Simulation summary

crystal & space group & case & theory & result & expt. \\
\hline
cubic intermetallic Pd$_2$AgAl & Fm$\bar{3}$m, No. 225 & - & DFT (r2SCAN) & D$_{calc}$ 9.57 g cm⁻³; signed distance to the hull of all other phases (positive above) 113 meV/atom; atomisation energy per atom 4.17 eV/atom; DOS at E$_F$ 0.36 per eV per atom & - \\
(110) tetragonal AgCuZnSiTe$_4$ surface & I$\bar{4}$, No. 82 & - & DFT (r2SCAN) & ΔE$_{ads}$ of undissociated H$_2$ at the r²SCAN level -0.16 eV & - \\
gamma-gallium selenide & R3m, No. 160 & - & evGW0 from r2SCAN & lowest direct quasiparticle bandgap at the evGW₀ level 2.33 eV & band gap 2.0 eV \\
orthorhombic lutetium nickel telluride (Lu$_7$Ni$_2$Te$_2$) & Imm2, No. 44 & (001) slab & DFT (r2SCAN) & surface energy per unit area 0.94 J/m^2 & - \\
cubic intermetallic MnFeCo$_2$ & Fm$\bar{3}$m, No. 225 & - & DFT (r2SCAN) & B$_0$ 200 GPa & - \\
ZnPt3SrB & P6/mmm & - & DFT (r2SCAN) & formation enthalpy -0.81 eV/atom & - \\
orthorhombic Ni$_2$NbBO$_6$ & Pnma, No. 62 & - & hybrid DFT (HSE06) & formation enthalpy -2.23 eV/atom & - \\
CdZn4Te5 & I-4 & (120) surface & DFT (r2SCAN) & IP 5.44 eV & - \\
BaVSi2O7 & Cmcm & - & r2SCAN+U & B$_0$ 101 GPa & - \\
monoclinic lanthanum gallium titanium oxide (La$_8$Ga$_2$Ti$_2$O$_{19}$) & Pm, No. 6 & - & DFT (r2SCAN) & D$_{calc}$ 5.54 g cm⁻³; signed distance to the hull of all other phases (positive above) 52 meV/atom; atomisation energy per atom 6.65 eV/atom & - \\
monoclinic barium tin sulfide (BaSn$_3$S$_4$) & Cm, No. 8 & - & r2SCAN+rVV10 & static dielectric constant for point-charge screening 26.4 & - \\
cubic intermetallic MnPt$_7$ & Fm$\bar{3}$m, No. 225 & - & r2SCAN+rVV10 & volume per atom 15.0 Å³/atom & - \\
(201) orthorhombic intermetallic Ru$_5$Rh$_7$ surface & Cmmm, No. 65 & - & RPBE & vacuum work function 4.87 eV & - \\
hexagonal intermetallic Ag$_5$Ga & P$\bar{6}$2m, No. 189 & - & r2SCAN+rVV10 & formation enthalpy 0.00 eV/atom & - \\
Gd3Ru2In4 & P-6 & - & DFT (r2SCAN) & B$_0$ 82 GPa & - \\
tetragonal ordered Mg$_{0.5}$Hg$_{0.25}$Cd$_{0.25}$Te & I$\bar{4}$2m, No. 121 & - & r2SCAN+rVV10 & formation enthalpy -0.68 eV/atom & - \\